First-principles data

PBEsol gives Fe2Ge4SeTe5 (C2/m, monoclinic) a cell volume per atom of 22.7 Å3/atom.
r²SCAN predicts that SbSc3Te2 (C2/m, monoclinic) (ordered C2/m structure) has a cell volume per atom of 25.7 Å3/atom.
r²SCAN gives IrRhZnAl (P-43m) an electronic density of states near the Fermi level (within about 0.4 eV) of 0.274 states/eV per atom and an E − E(F-43m ordering) of -6.069 meV atom⁻¹.
r²SCAN-L predicts that MnNiSn (P6_3/mmc, hexagonal) has a magnetization M of 1.16 μ_B/atom.
GW (G₀W₀@r²SCAN) predicts that SZn (P3m1, trigonal) (+2% biaxial strain parallel to (10-10), zero out-of-plane strain) has a calculated minimum direct band gap of 3.352 eV. Experimentally, unstrained SZn (zincblende, F-43m) has a band gap of 3.54 eV (300 K, direct).
SevenNet-0+D3(BJ) (machine-learned potential) predicts that CH4N2Se (P4/nmm) (remark: doubtful: it relaxed to a cell whose proportions differ from the given one's by over 8%) has a cell volume per atom of 11.0 Å3/atom.
r²SCAN gives AsMo (Cmcm, orthorhombic) an electronic density of states near the Fermi level (within about 0.4 eV) of 0.640 states/eV per atom, a Hill-averaged shear modulus G_H of 93.36 GPa, a polycrystalline Young's modulus (Hill) of 240.8 GPa, a Poisson's ratio (Hill) of 0.290, an aggregate compressional wave velocity V_P of 5.935 km s⁻¹ and a S-wave velocity of the polycrystalline material of 3.228 km s⁻¹.
r²SCAN predicts that RuTa15 (Pm-3m, cubic) (under 5 GPa pressure) has a cell volume per atom of 17.4 Å3/atom.
HSE06 gives AgCu2Sn5 (Cm, monoclinic) an electronic density of states near the Fermi level (within about 0.2 eV) of 0.341 states/eV per atom.
SevenNet-0 (machine-learned potential) predicts that Mg2O6SbY (R3, rhombohedral) has a bulk modulus of 142 GPa.
r²SCAN+D3(BJ) predicts that Zn2In2S5 (R3m) has a cell volume per atom of 21.7 Å3/atom. In experiments on it, the volume is 22.00 Å³/atom (diffraction).
PBEsol predicts that CNa (P-6m2, hexagonal) has an electronic density of states near the Fermi level (within about 0.2 eV) of 0.716 states/eV per atom, a mean Fermi speed of 4.963 10⁵ m/s and a relative energy vs. the I41/acd polymorph of 2100 meV atom⁻¹.